Simulation summary

compound; space group; case; expt.; method; remark; theoretical E_g [eV]
ordered Mg₀.₂₅Hg₀.₇₅S; R3m; with the lattice vectors of MgCd₃S₄; -; HSE06; -; 1.0
ZrAgSi2; P4/nmm; -; -; HSE06; -; 0.0
W₇Nb; P4/mmm; ε_[110] = +3.6%, uniaxial; -; HSE06; -; 0.0
In7Te10; R32; at 3 GPa; -; evGW0@PBEsol; -; 1.6
stannite-type MnCu₂GeSe₄; -; -; MnCu2GeSe4 (Pmn21): band gap 1.48 eV; LDA; -; 0.0
MnBPb; P2₁/m; ↑↓↑↓ spin order; -; HSE06; -; 0.0
Heusler AlPt₂Sc; -; -; -; HSE06; -; 0.0
PdSc₂Sb₃; P-4m2; under biaxial strain of +1.5% in the (001) plane, other dimensions fixed; -; r2SCAN; -; 0.0
InPd₅; Cmmm; strained +3.6% in shear between [010] and [100]; -; r2SCAN; -; 0.0
NbSe₂; Pa-3; -; NbSe2 (P63/mmc): band gap 0 eV (a metal, no gap); rev-vdW-DF2; -; 0.0
Mg₂B₃; C2/m; -; -; HSE06; -; 0.0
Mo₂Ti₂SSe₇; P3m1; -; -; SCAN; -; 0.0
C₁₃H₁₀N₄Se₅; C2; -; -; DD-RSH-CAM; doubtful: the cells may differ in a second way, such as a distortion that only some of them made, so their differences needn't come from the stated change; 1.9
CoGeO₃; Cmcm; -; -; vdW-DF-cx; not the ground state; 0.0
MnP-type NiSi; Pnma; +1.8% shear strain between [001] and [100]; unstrained NiSi (Pnma): band gap 0 eV (a metal, no gap); WC; -; 0.0
FeMnYGe₂; I-4m2; (001) in-plane biaxial strain of +1.5%; -; PBEsol; -; 0.0
GaRhZr; Pnma; -; -; HSE06; -; 0.0
Al₃ScC₃; P6₃/mmc; -; -; GW (G₀W₀@HSE06); -; 0.9
Cu₂Ag₇; I4/mmm; -; -; r2SCAN; -; 0.0
Ca₂SiSe₄; Cmmm; -; -; GW (G₀W₀@r2SCAN); -; 1.3
ZnSb₂SeSCl₂; Cm; -; -; r2SCANh; -; 1.9
C₆H₈O₄; P1; under an applied pressure of 4 GPa; -; r2SCAN+D3(BJ); -; 3.4
ZnTe; P6₄22; (11-20) in-plane biaxial strain of -2.4%; unstrained ZnTe (F-43m): band gap 2.26 eV; M05; -; 1.9
Al2CF2; R-3m; -; -; evGW0@r2SCAN; -; 3.2
C₁₂H₁₂Br₄CuN₂; P-1; (100) in-plane biaxial strain of +0.8%; -; rVV10; doubtful: a missing or small moment may come from starting with too little spin, or none; 0.0
Bi₂OS₂; P4/nmm; under an applied pressure of 8 GPa; Bi2OS2 (tetragonal layered, CeOBiS2 type, P4/nmm) at ambient pressure: band gap 0.99 eV (powder, diffuse reflectance); DD-r2SCANH; -; 1.0
Pt₃CoGeSi₃; Pm; (010) in-plane biaxial strain of -1.6%; -; PBEsol; -; 0.0
Rh₄Pt; I4/m; -; -; HSE06; -; 0.0
LiS; I4/mmm; -; -; GW (G₀W₀@r2SCAN); -; 3.5
AlGa₄In₃As₈; Pm; (010) in-plane biaxial strain of +1%; -; CAM-B3LYP; -; 2.8
Ca₂TeF₂; P-3m1; (11-20) in-plane biaxial strain of -1%; -; DD-r2SCANH; -; 3.3
CrScO₄; I4₁/amd; (001)-layered antiferromagnetic order; -; OFR2; -; 0.0